Compound, Symmetry, Case, observed, Method, Remark, Result
KSnS₃, P1̄, -4.5% biaxial strain in the (001) plane, -, r2SCAN meta-GGA, -, lattice parameter along the a axis 6.341 angstrom; b lattice parameter 6.398 angstrom; cell parameter along the c axis 7.815 angstrom; D_calc 3.163 g/cm³; mean NN distance 2.523 angstrom; shortest S nearest-neighbour distance 2.089 angstrom
Cs3RbAs4H4, P1, at 1 GPa, -, HSE06 hybrid DFT, -, lattice parameter along the a axis 6.555 angstrom; b lattice parameter 7.419 angstrom; cell parameter along the c axis 7.429 angstrom; D_calc 4.040 g/cm³; mean NN distance 2.040 angstrom; shortest Cs nearest-neighbour distance 3.034 angstrom
CdIn₂GeSbAs₃, Cm, +0.75% uniaxial strain along [010], -, r2SCAN meta-GGA, -, lattice parameter along the a axis 8.711 angstrom; b lattice parameter 8.782 angstrom; cell parameter along the c axis 7.348 angstrom; D_calc 5.542 g/cm³; mean NN distance 2.551 angstrom; shortest Sb nearest-neighbour distance 2.629 angstrom
In₂GaAlP₃Sb, Cm, -, -, HSE06 hybrid DFT, -, lattice parameter along the a axis 8.290 angstrom; b lattice parameter 8.218 angstrom; cell parameter along the c axis 5.872 angstrom; D_calc 4.492 g/cm³; mean NN distance 2.474 angstrom; lattice angle β of the conventional cell 90.06 degrees
NbGaF6, P312, -, -, DFT (PBEsol), doubtful, lattice parameter along the a axis 5.617 angstrom; cell parameter along the c axis 5.452 angstrom
Mg₂Sn₂Se₃Te, Cm, -1% biaxial strain in the (100) plane, -, r2SCAN meta-GGA, -, lattice parameter along the a axis 13.83 angstrom; b lattice parameter 4.096 angstrom; cell parameter along the c axis 7.316 angstrom; D_calc 5.293 g/cm³; mean NN distance 2.805 angstrom; shortest Sn nearest-neighbour distance 2.902 angstrom
GaPS₃Se, P1, -, -, r2SCAN meta-GGA, -, lattice parameter along the a axis 5.612 angstrom; b lattice parameter 5.718 angstrom; cell parameter along the c axis 5.949 angstrom; D_calc 3.199 g/cm³; mean NN distance 2.121 angstrom; mean P–neighbor distance (4 nearest neighbors) 2.094 angstrom
VMo₂CrO₆, R3, -, -, r2SCAN meta-GGA, -, lattice parameter along the a axis 4.643 angstrom; cell parameter along the c axis 15.71 angstrom; D_calc 6.637 g/cm³; mean NN distance 1.981 angstrom; shortest Cr nearest-neighbour distance 1.970 angstrom; first-shell Cr bond distance (max.) 2.044 angstrom
CuAu-ordered InGaP2, P-4m2, -1% uniaxial strain along [001], -, r2SCAN meta-GGA, -, lattice parameter along the a axis 4.015 angstrom; cell parameter along the c axis 5.656 angstrom; D_calc 4.489 g/cm³; mean NN distance 2.423 angstrom; shortest Ga nearest-neighbour distance 2.388 angstrom; first-shell Ga bond distance (max.) 2.388 angstrom
RbHS, Cmcm, +1% biaxial strain in the (001) plane, -, r2SCAN meta-GGA, -, lattice parameter along the a axis 5.012 angstrom; b lattice parameter 7.278 angstrom; cell parameter along the c axis 8.658 angstrom; D_calc 2.493 g/cm³; mean NN distance 2.008 angstrom; shortest S nearest-neighbour distance 1.347 angstrom
NaRhF6, R-3, -0.8% biaxial strain in the (0001) plane, "unstrained NaRhF6 (R-3): a = 5.24, c = 14.62 Å (powder XRD)", r2SCAN meta-GGA, -, lattice parameter along the a axis 5.099 angstrom; cell parameter along the c axis 14.83 angstrom; D_calc 3.580 g/cm³; mean NN distance 1.919 angstrom; shortest Rh nearest-neighbour distance 1.867 angstrom; first-shell Rh bond distance (max.) 1.867 angstrom
Hf3ZrC2N2, Pmm2, -, -, r2SCAN meta-GGA, -, lattice parameter along the a axis 3.256 angstrom; b lattice parameter 4.590 angstrom; cell parameter along the c axis 6.530 angstrom; D_calc 11.55 g/cm³; mean NN distance 2.274 angstrom